Cs₂NaYI₆ (space group Fm-3m, cubic) by an optimally tuned hybrid with spin-orbit coupling -> computed band gap 5.5 eV [measured: Cs2NaYI6 (P21/c): optical gap = 3.65 eV (powder, diffuse reflectance)]
cuprospinel (cupric ferrite) by DFT-r2SCAN -> computed band gap 0.0 eV
Zn2GaPN4 (space group I-4) by DFT-HSE06 -> computed band gap 3.9 eV
elpasolite Rb₂KScF₆ (space group Fm-3m, cubic) by DD-r2SCANH with spin-orbit coupling -> computed band gap 12.3 eV
potassium hexafluorotantalate(V) (KTaF₆) (space group P312, trigonal) by r2SCAN0 -> computed band gap 10.2 eV
RbB3O5 (space group P212121), no spin by r2SCAN+rVV10 -> computed band gap 6.4 eV
AgReN₂ (space group P6₃/mmc, hexagonal) by DFT-HSE06 -> computed band gap 1.1 eV
EuNiGa (space group Pnma, orthorhombic) by DFT-r2SCAN -> computed band gap 0.0 eV
RuVTe (space group F-43m, cubic) by DFT-r2SCAN -> computed band gap 0.0 eV
Na₂CdSnSe₄ (space group Pc, monoclinic) by r2SCAN+rVV10 -> computed band gap 1.9 eV
SrTa2O6 (space group Pbcn) by DFT-HSE06 -> computed band gap 6.0 eV [measured: SrTa2O6 (phase not stated): band gap = 4.4 eV (powder)]
TlLuSe₂ (space group R-3m, rhombohedral), start: r²SCAN by GW (G₀W₀@r2SCAN) -> computed band gap 1.9 eV
molybdenum(III) chloride (MoCl₃) (space group P-31c, trigonal) by r2SCAN+U+rVV10 -> computed band gap 3.8 eV
PbHgF₄ (space group R-3m, rhombohedral) by DFT-HSE06 -> computed band gap 3.4 eV
RbAgHfTe₃ (space group Cmcm, orthorhombic) by DFT-HSE06 -> computed band gap 0.4 eV
ordered Mg₀.₇₅Cd₀.₂₅Se (space group I-42m, tetragonal) by HSEsol -> computed band gap 3.0 eV